Simulation summary

- FeLuSr2O6 (space group Fm-3m): LAK (remark: not the ground state) E_f -2.77 eV atom⁻¹
- Zn2Au2YMg (space group P-3m1): DFT-PBEsol bulk elastic modulus 94 GPa
- η-AuSn4 (space group Ccce), +0.8% biaxial strain in the (010) plane: DFT-r2SCAN (remark: without LO-TO splitting) maximum zone-center phonon frequency (no LO-TO splitting) 134 1/cm
- V3HfN2 (space group Amm2): DFT-PBEsol lowest zone-centre optic mode frequency (negative when imaginary) -73.37 1/cm
- α-boron, +1.5% uniaxial strain along [11-20]: DFT-PBEsol static εr 9.7; vs experimental value: unstrained B (phase not stated): static permittivity = 12 (at radio frequencies, approximate)
- SrCuSb (space group P-6m2): DFT-PBEsol single-crystal elastic constant C13 21.23 GPa, single-crystal elastic constant C33 82.42 GPa, single-crystal elastic constant C44 26.73 GPa, directionally averaged bare plasma frequency 2.269 eV, ωp (basal plane) 2.505 eV, ωp ∥ c 1.702 eV
- antimony trioxide (space group P21/c): HSE06+D3(BJ) volume per atom 16.3 Å^3/atom; vs experimental value: Sb2O3 (Fd-3m): volume = 17.17 Å³/atom (diffraction)
- Au4Ru2Sc3Zr3 (space group I4/mmm): MACE-MPA-0 (machine-learned potential) single-crystal elastic constant C44 47.74 GPa, ν (Hill average) 0.346, isotropic aggregate VP 4.151 km s⁻¹, polycrystalline transverse sound velocity 2.014 km s⁻¹, elastic Debye temperature θD 252.2 K
- Ni2Sn3 (space group P-3m1), on the lattice of Ni2In3: PBEsol+DMFT largest long-lived d-shell local moment in the paramagnetic state 0.037 Bohr magnetons, max. instantaneous d moment 0.923 Bohr magnetons, quasiparticle mass enhancement factor m*/mb 1.125
- Ag2ZrSr (space group P4/mmm): DFT-PBEsol lowest zone-centre optic mode frequency (negative when imaginary) 77.52 1/cm
- Sn2YAl (space group I4/mmm): DFT-r2SCAN (remark: without LO-TO splitting) maximum zone-center phonon frequency (no LO-TO splitting) 225 1/cm
- Zn7BeS5Se3 (space group P3m1): AM05 reciprocal of the direction-averaged inverse hole effective mass 0.400 m_0
- TeSe3O (space group P1), +2% biaxial strain in the (010) plane: DFT-HSE06 (remark: without LO-TO splitting) maximum zone-center phonon frequency (no LO-TO splitting) 757 1/cm
- SnSb4Te7 (space group P-3m1): OFR2 (remark: doubtful: the gap is so narrow that the bands may be inverted) reciprocal of the direction-averaged inverse hole effective mass 0.081 m_0
- wurtzite-derived MoZn3N4, -1% biaxial strain in the (001) plane: DFT-r2SCAN strain energy per atom 2.231 meV/atom, mean in-plane normal stress in the tension-positive convention -2.985 GPa
- Mo3TiS6Te2 (space group P3m1), +1.5% biaxial strain in the (0001) plane: rVV10 density of electronic states g(E) within roughly 0.4 eV on either side of the Fermi level 0.240 states/eV per atom, strain energy per atom 5.779 meV/atom, mean in-plane normal stress in the tension-positive convention 2.875 GPa